{"compound": "Mg6TiS8", "space_group": "Fm-3m", "method": "DFT-PBEsol", "cell volume per atom [Å^3/atom]": 18.2}
{"compound": "orthorhombic AgRu₂Al₃In", "space_group": "Amm2", "system": "+1.2% biaxial strain in the (001) plane", "method": "DFT-r2SCAN", "cell volume per atom [Å^3/atom]": 15.6}
{"compound": "tetragonal PtNi₂Al₃", "space_group": "P4/mmm", "method": "DFT-r2SCAN", "cell volume per atom [Å^3/atom]": 12.6}
{"compound": "orthorhombic Cs₂TlI₃", "space_group": "Immm", "method": "PET-OMAD-S (machine-learned potential)", "cell volume per atom [Å^3/atom]": 50.1}
{"compound": "orthorhombic Ni₃Se₂ (nickel subselenide)", "space_group": "Cmcm", "expt.": "Ni3Se2 (R32): volume = 15.22 Å³/atom (diffraction)", "method": "SOGGA", "cell volume per atom [Å^3/atom]": 13.2}
{"compound": "tetragonal CaAg₂GeS₄", "space_group": "I4̄2m", "method": "DFT-HSE06", "cell volume per atom [Å^3/atom]": 21.9}
{"compound": "tetragonal Mn₄Pd₃Ni", "space_group": "I4/mmm", "method": "DFT-r2SCAN", "cell volume per atom [Å^3/atom]": 14.4}
{"compound": "orthorhombic Gd₂NiZn₃", "space_group": "Pmm2", "system": "+0.75% uniaxial strain along [010]", "method": "DFT-PBEsol", "cell volume per atom [Å^3/atom]": 18.9}
{"compound": "orthorhombic AgAu₂Pb", "space_group": "Cmc2₁", "method": "DFT-HSE06", "cell volume per atom [Å^3/atom]": 21.0}
{"compound": "tetragonal CoPt₅Zn₄", "space_group": "P4/mmm", "system": "-0.5% biaxial strain in the (001) plane", "method": "DFT-PBEsol", "cell volume per atom [Å^3/atom]": 13.7}
{"compound": "tetragonal CoPd₃Ni₄", "space_group": "I4/mmm", "method": "rVV10", "cell volume per atom [Å^3/atom]": 13.0}
{"compound": "tetragonal Sr₅Ag", "space_group": "P4/mmm", "system": "+2% biaxial strain in the (100) plane", "method": "DFT (LDA)", "cell volume per atom [Å^3/atom]": 40.6}